Computed values

[GGA-PBEsol] SiHfO₄ (space group P4/nbm), (100) face, 10.1 Å film: calculated lowest direct bandgap = 3.948 eV
[DFT-LDA] Ga₂AlN₃ (space group Imm2), Sn dopant on a Ga site (Sn(Ga)), 5.56% Sn: calculated widest band gap in the vicinity of the Fermi level = 2.237 eV, calculated energy of the lowest unoccupied state relative to the highest occupied state = 0.000 eV; vs measured: Ga2AlN3 (alloy, P63mc): band gap = 4.09 eV (film, photoluminescence peak)
[SevenNet-0 (machine-learned potential)] Al₂Ga₂NAs₃ (space group C2): mixing enthalpy with respect to I4̄2m Ga₄NAs₃ and I4̄2m Al₄NAs₃ = -11.22 meV atom⁻¹
[SevenNet-l3i5 (machine-learned potential)] SiGe (space group R3̄m), (0001) face, 19.4 Å film, hydrogen-capped: E_surf with the bulk solid and H₂ molecules as reference states = 0.255 J m⁻²
[rSCAN] HfSi₃O₈ (space group C2/m), N dopant on an O site (N(O)) (site 1 of 3), 12.5% N (remark: doubtful): calculated widest band gap in the vicinity of the Fermi level = 1.909 eV
[MACE-MPA-0 (machine-learned potential)] Hf₂ZrCN₂ (space group P3m1), neutral missing Zr atom (v(Zr)), 24-atom cell, from the pure elements: formation enthalpy = 4.3 eV
[RPBE] SnGeO₄ (space group P4̄2₁m), (100) face, 4.6 Å film: conduction band minimum below the vacuum level = 5.6 eV
[PET-OMat-S (machine-learned potential)] beta-CoAl: volume = 12 A^3/atom